dicobalt nitride (Pnnm) (+1.8% shear strain between [001] and [100]) was studied in PBEsol (remark: without LO-TO splitting), where its highest optical phonon frequency at Γ equals 633 cm^-1.

GaZnHfMg (Pmmm) was studied in AM05, where its D(E) averaged from about 0.2 eV below to about 0.2 eV above E_F equals 0.337 states/eV per atom and its average Fermi velocity equals 6.340 10⁵ m/s.

Within HSE06, perovskite VRbF₃ is found to have a calculated electronic band gap of 4.1 eV.

Within PBEsol, CdRb₂F₄ (I4/mmm) is found to have a harmonic mean of the directional hole effective masses of 0.973 m0, a Hill-averaged shear modulus G_H of 16.50 GPa, a modulus of elasticity (Hill average) of 43.68 GPa, a C11 of 78.80 GPa and a C12 of 17.64 GPa.

Within SevenNet-0+D3(BJ) (machine-learned potential), AuAgBr₃Cl (Cc) is found to have a volume per atom of 26 Å³/atom.

Within PBEsol, Hf3MoAl2 (P-3m1) is found to have a heat of formation of -0.3 eV per atom.

Within MACE-MPA-0 (machine-learned potential), ordered ZnAl₀.₅Ga₁.₅O₄ (R3̄m) is found to have a bulk modulus of 170 GPa.

Experiment gives unstrained CdS (F-43m) a volume of 24.81 Å³/atom (diffraction). zinc-blende cadmium sulfide (F4̄3m) (+1% biaxial strain in the (111) plane) was studied in PET-MAD-S 1.6 (machine-learned potential), where its volume per atom equals 26 Å³/atom.

Within PET-OMAD-S (machine-learned potential), RuWTa₂ (F4̄3m) (remark: without LO-TO splitting) is found to have a highest optical phonon frequency at Γ of 201 cm^-1.

Within PBEsol, PbZr₂Ba₃O₉ (P3̄m1) (-0.75% biaxial strain in the (0001) plane) is found to have a calculated electronic band gap of 3.0 eV.

Within rSCAN, ZnNiRuHf (Pmmm) is found to have a D(E) averaged from about 0.2 eV below to about 0.2 eV above E_F of 0.203 states/eV per atom and an average Fermi velocity of 4.430 10⁵ m/s.

Within MACE-MPA-0 (machine-learned potential), Li₂Ti (P6/mmm) is found to have a C44 of 7.72 GPa, a Poisson's ratio ν_H in the Hill approximation of 0.280, a speed of sound (longitudinal, polycrystalline) of 4.926 km s⁻¹, a transverse acoustic velocity v_T in polycrystalline form of 2.721 km s⁻¹ and a Θ_D (elastic) of 349.9 K.

Within r²SCAN, K3NaO2 (P-4m2) is found to have a m_e* of 0.41 m0.

Ni₂LaCaSi₄ (Amm2) was studied in r²SCAN, where its wavenumber of the lowest-lying optical phonon at the Brillouin zone centre (negative if imaginary) equals 113.7 cm^-1.

Within LDA, Ge₃As₄ (Fd3̄m) is found to have a volume per atom of 22 Å³/atom.

W₃Ta₂Zr (P4/mmm) (on the lattice of ZrTa2Nb3) was studied in r²SCAN, where its electrical resistivity at 300 K equals 21 micro-ohm cm.